At the DFT-PBEsol level, Sc₅Ag₄Sn in P4/mmm shows a formation energy of -0.37 eV per atom.
Measurements on BaTiO3 (P4mm) find a formation enthalpy of -1660 kJ/mol (298 K, Barin's thermochemical tables). According to RPA@r2SCAN, tetragonal barium titanate in P4mm has a formation energy of -3.36 eV per atom.
According to DFT-r2SCAN, Rh₂CoPb in I4/mmm (remark: doubtful: it relaxed to a cell whose proportions differ from the given one's by over 8%) has a formation energy of 0.04 eV per atom.
According to PET-MAD-S 1.6 (machine-learned potential), ZrPd₆Bi in P4/mmm has a formation energy of -0.56 eV per atom.
According to DFT-PBEsol, TaIr₂ in P6₄22 has a formation energy of -0.38 eV per atom.
According to WC, ordered LaNiSn₀.₅Si₀.₅P in P4mm has a formation energy of -0.84 eV per atom.
According to DFT-PBEsol, NiMn₂NbO₆ in P1 has a formation energy of -1.74 eV per atom.
At the DFT-r2SCAN level, LaAuIn₅ in P4/mmm shows a formation energy of -0.45 eV per atom.